In experiments on C26H16S2 (P2/c), the volume is 10.57 Å³/atom (173 K, diffraction). At the r2SCAN+D4 level, C₂₆H₁₆S₂ (space group No. 13) shows an atomic volume of 10.3 Å³/atom. At the HSE06 level, Sb₄Zr₃ (space group No. 139) shows a density of states within about 0.2 eV of the Fermi energy of 0.369 states/eV per atom. At the vdW-DF-C09 level, Mo₂S₈TaZr (space group No. 25) shows a density of states within about 0.4 eV of the Fermi energy of 0.529 states/eV per atom. At the HSE06 level, AsBa₂BiCa₂S (space group No. 107) (on the lattice of Ba2Ca2SbBiS) shows a mean nearest-neighbour distance of 3.030 Å and a ⟨d⟩ from the As site to its 9 NNs of 3.608 Å. According to MACE-MPA-0 (machine-learned potential), InN₃Ti₄ (space group No. 194) has a formation energy from the elements of -1.44 eV per atom. According to M06-SX, ZnVPO6 (space group Cm) has a calculated smallest valence-to-conduction band gap at the same k-point of 4.768 eV. At the HSE06 level, Mn2Ge4SeTe5 (space group C2/m) (remark: not the ground state) shows a magnetic moment per atom of 0.83 μB/atom. According to M06-SX, potassium hexafluoroaluminate (space group No. 87) has a calculated band gap of 9.19 eV. According to r2SCAN+rVV10, VCrCl4I2 (space group C2/m) (remark: not the ground state) has a largest atomic spin magnetic moment of 2.856 μB. According to PBEsol, MgNa₂S₄Ti (space group No. 121) has a formation energy from the elements of -1.25 eV per atom. At the LDA level, La₅Sb₃ (space group No. 193) shows a calculated band gap of 0.00 eV. At the vdW-DF-cx level, CaPb2Hf3O9 (space group Cmmm) (at 4.5 GPa) shows a calculated band gap of 2.98 eV. According to optB88-vdW, CoCuNi (space group No. 156) (at 12 GPa) has a density of states within about 0.2 eV of the Fermi energy of 0.987 states/eV per atom, an average electron speed at the Fermi level of 3.156 10⁵ m/s, a spin polarization near E_F of -64.35 % and a largest atomic spin magnetic moment of 1.446 μB. According to MACE-MPA-0 (machine-learned potential), ordered Hf₀.₅Zr₀.₅IrCoPb (space group No. 115) (remark: without LO-TO splitting) has a highest phonon wavenumber at q = 0 (without LO–TO splitting) of 183 cm⁻¹. According to r²SCAN, Na2BeSnP2 (space group P3m1) has an elastic stiffness c13 of 11.45 GPa, an elastic stiffness c33 of 62.38 GPa, an elastic stiffness c44 of 5.14 GPa and a polycrystalline Poisson's ratio ν (Hill average) of 0.297. According to r²SCAN, MoN₂Ta (space group No. 187) has an elastic stiffness c13 of 217.8 GPa, an elastic stiffness c33 of 749.2 GPa, an elastic stiffness c44 of 156.6 GPa, a polycrystalline Poisson's ratio ν (Hill average) of 0.267, a polycrystalline longitudinal sound velocity of 7.165 km/s and an aggregate shear-wave velocity V_S of 4.040 km/s. At the r²SCAN level, Ir₃SnY₃ (space group No. 63) (remark: without LO-TO splitting) shows a highest phonon wavenumber at q = 0 (without LO–TO splitting) of 196 cm⁻¹. According to r2SCAN+SOC, Ag₃In₂ (space group No. 164) has a density of states within about 0.2 eV of the Fermi energy of 0.252 states/eV per atom. According to PET-OMAD-S (machine-learned potential), BCdLiN₂ (space group No. 119) has a formation energy from the elements of -0.45 eV per atom. At the r²SCAN level, Ni₃RuSi₅V₃ (space group No. 160) shows a calculated band gap of 0.00 eV. At the r2SCAN+rVV10 level, carbon diselenide (space group No. 136) (remark: doubtful) shows an average electron effective mass of 1.01 mₑ. According to PBEsol, LaZrNO2 (space group Pmma) has an average electron effective mass of 0.49 mₑ. At the r²SCAN level, ordered Mo₀.₅W₀.₅Pt₂ (space group No. 12) shows an atomic volume of 15.2 Å³/atom. According to PET-MAD-S 1.6 (machine-learned potential), CNb₃Si (space group No. 63) has an atomic volume of 14.4 Å³/atom.